Computed values

Task: estimate the r2SCAN+rVV10 result for orthorhombic In2SiTe5 (space group Cmc21, No. 36).
Answer: ρ_calc 5.38 g cm⁻³, ΔE vs. competing phases 46 meV per atom and cohesive energy (E_coh) 3.10 eV per atom

Task: estimate the r²SCAN result for orthorhombic Zr2CuO5 (space group Cmmm, No. 65).
Answer: E_form -2.90 eV per atom

Q: What does r²SCAN give for monoclinic GaScSiO5 (space group Cc, No. 9)?
A: The atomic volume is 11.2 Å³/atom.

Q: What does r²SCAN give for Mn6FeIr4Ga (space group I-4m2)?
A: The r²SCAN-calculated μ_0M_s is 0.27 T, the self-consistent r2SCAN anisotropy field is 44.6 T, the self-consistent r2SCAN energy-product limit is 14 kJ/m³ and the magnetic hardness parameter κ (self-consistent r2SCAN) is 9.12.

Q: What does r2SCAN+rVV10 give for orthorhombic ScBiSe3 (space group Fddd, No. 70)?
A: The atomic volume is 27.1 Å³/atom.

Q: What does r2SCAN+U+rVV10 give for monoclinic V2SnO5 (space group P21/c, No. 14)?
A: The total magnetic moment per atom is 0.00 μB per atom.

Q: What does r²SCAN give for monoclinic ThC (thorium(IV) carbide) (space group C2/m, No. 12)?
A: The atomic volume is 20.0 Å³/atom.
Experiment gives ThC (Fm-3m) a volume of 24.46 Å³/atom (diffraction).

Q: What does r²SCAN give for orthorhombic MoY2O5 (space group Immm, No. 71)?
A: The largest atomic magnetic moment is 0.74 μB, the volume magnetization μ0M is 0.00 T, the unsigned degree of spin polarisation at EF is 0.00 % and the E(lowest non-FM order) − E(FM) is -53 meV per magnetic atom.

Task: estimate the r²SCAN result for monoclinic Cu4SrO3 (space group Cm, No. 8).
Answer: atomic volume 13.9 Å³/atom

Task: estimate the r2SCAN+rVV10 result for orthorhombic Ni3GeS5 (space group Cmcm, No. 63).
Answer: E_form -0.21 eV per atom

Q: What does r²SCAN give for monoclinic ZrCu3O5 (space group P21/c, No. 14)?
A: The calculated bandgap is 0.99 eV.

Q: What does HSE06 give for rhombohedral IrHg3O6 (space group R-3c, No. 167)?
A: The calculated bandgap is 1.47 eV.

Task: estimate the r²SCAN result for tetragonal Ni2NbHf (space group P4/nmm, No. 129).
Answer: atomic volume 15.1 Å³/atom

Task: estimate the r2SCAN+rVV10 result for monoclinic CrMg5As4 (space group Pm, No. 6).
Answer: calculated bandgap 0.00 eV

Q: What does r²SCAN give for a (3-1-21) slab of rhombohedral V13BaO18 (space group R-3, No. 148)?
A: The surface energy per unit area is 1.57 J m-2.

Q: What does r²SCAN give for a (001) slab of orthorhombic GaMn (space group Pmma, No. 51)?
A: The surface energy per unit area is 1.15 J m-2.

Task: estimate the r2SCAN+D4 result for rhombohedral S6O18 (space group R-3, No. 148).
Answer: ρ_calc 2.36 g cm⁻³ and ΔE vs. competing phases 17 meV per atom
As measured, S6O18 (phase not stated) has a density of 2.29 g/cm³ (298 K).

Q: What does G0W0@HSE06 give for rhombohedral NiCd4O5 (space group R-3m, No. 166) (start: HSE06)?
A: The G0W0 quasiparticle band gap with an HSE06 starting point is 1.60 eV, the smallest same-spin direct gap from G0W0 on top of HSE06 is 1.62 eV, the CBM exchange splitting (G0W0, HSE06 starting point) is 0.00 eV and the VBM exchange splitting ΔEex (G₀W₀/HSE06) is 0.00 eV.
Experimentally, Cd0.8Ni0.2O (alloy, Fm-3m) has an optical gap of 2.6 eV (film, optical transmittance).

Task: estimate the r2SCAN+rVV10 result for monoclinic RhAs4 (space group C2/m, No. 12).
Answer: E_form -0.35 eV per atom

Task: estimate the HSE06 result for hexagonal LiKO2 (space group P63/mmc, No. 194).
Answer: calculated smallest direct gap 3.47 eV

Q: What does AFQMC on cohesion (with the RPA's size correction) give for CaAl2P2Te (space group R3m)?
A: The cohesive energy from auxiliary-field quantum Monte Carlo is 3.96 eV per atom and the proportion of the cohesion energy arising from correlation effects is 39 %.

Task: estimate the r²SCAN result for FeGa2Sn (space group C2/m).
Answer: E_form 0.00 eV per atom

Task: estimate the r²SCAN result for hexagonal AlPtY (space group P-6m2, No. 187).
Answer: ρ_calc 8.36 g cm⁻³, ΔE vs. competing phases 145 meV per atom, cohesive energy (E_coh) 5.56 eV per atom and Fermi-level density of states 0.66 per eV per atom

Q: What does r2SCAN+rVV10 give for RhZn3Sb3 (space group P-3) (no spin)?
A: The E_form is -0.01 eV per atom.

Q: What does r²SCAN give for orthorhombic GaPO4 (gallium(III) phosphate) (space group Cmmm, No. 65)?
A: The total magnetic moment per atom is 0.00 μB per atom.

Task: estimate the r²SCAN result for trigonal Sn2PtMg (space group P3m1, No. 156).
Answer: E_form -0.54 eV per atom

Task: estimate the r²SCAN result for monoclinic Al2ZnB2ON4 (space group P21, No. 4).
Answer: calculated bandgap 2.90 eV

Task: estimate the r2SCAN+rVV10 result for orthorhombic Sc2S5 (space group Immm, No. 71).
Answer: atomic volume 24.1 Å³/atom

Task: estimate the r2SCAN+U+rVV10 result for triclinic Mg3Co9Si16O39CNF9 (space group P1, No. 1).
Answer: ρ_calc 3.37 g cm⁻³ and ΔE vs. competing phases 43 meV per atom

Q: What does r²SCAN give for monoclinic Zr2InSiN5 (space group P2/c, No. 13)?
A: The atomic volume is 12.5 Å³/atom.

Q: What does r2SCAN+U+rVV10 give for FeSeF7 (space group R3c)?
A: The total magnetic moment per atom is 0.00 μB per atom.

Task: estimate the r2SCAN+rVV10 result for monoclinic TaSn2O6 (space group P21/c, No. 14).
Answer: calculated smallest direct gap 0.99 eV